{"formula": "cubic Li₂S", "case": "+1.5% shear strain between [110] and [001]", "xc": "HSE06", "theoretical energy gap [eV]": 4.3}
{"formula": "LaPd", "sg": "Cmcm", "xc": "PBEsol", "lattice parameter a [Å]": 3.922, "b-axis length [Å]": 10.91, "cell length c [Å]": 4.583, "D_calc [g cm⁻³]": 8.306, "mean NN distance [Å]": 3.003, "experiment": "a = 3.947, b = 11.036, c = 4.663 Å (Guinier powder diffraction, on the paper's own axes)"}
{"formula": "LaFe₂P₂", "sg": "I4/mmm", "xc": "PBEsol", "D_calc [g cm⁻³]": 6.792, "mean NN distance [Å]": 2.367, "lattice parameter a [Å]": 3.785, "cell length c [Å]": 10.67, "average distance from the Fe site to its 4 nearest neighbors [Å]": 2.181, "experiment": "a = 3.838, c = 11.006 Å (295 K)"}
{"formula": "wurtzite MgSe", "case": "+2% biaxial strain in the (0001) plane, other dimensions held", "xc": "PET-OMat-S+D3(BJ) (machine-learned potential)", "strain-induced change in total energy [meV per atom]": 7.022, "mean in-plane stress σ∥ (positive = tensile) [GPa]": 2.082}
{"formula": "rock-salt ZnS", "xc": "PET-MAD-S 1.6 (machine-learned potential)", "ΔE relative to the ZB phase [meV per atom]": 312.0}
{"formula": "ordered CdTe₀.₇₅Se₀.₂₅", "sg": "Cm", "xc": "PBEsol", "isotropic shear modulus μ (Hill approximation) [GPa]": 13.65, "Hill-averaged Young's modulus [GPa]": 37.07, "max. Γ phonon freq. (computed cell) [1/cm]": 169.5, "ΔE_mix vs. P63mc CdSe and P63mc CdTe [meV per atom]": 11.08, "Poisson's ratio (Hill)": 0.357, "longitudinal sound velocity vl (polycrystalline) [km s⁻¹]": 3.261}
{"formula": "Ga₃As₂Sb", "sg": "I4̄m2", "xc": "PBEsol", "bulk elastic modulus [GPa]": 61}
{"formula": "SnGeSi₄", "sg": "I4̄m2", "case": "+3% biaxial strain in the (001) plane", "xc": "GFN1-xTB (tight binding)", "strain-induced change in total energy [meV per atom]": 12.59, "mean in-plane stress σ∥ (positive = tensile) [GPa]": 2.744}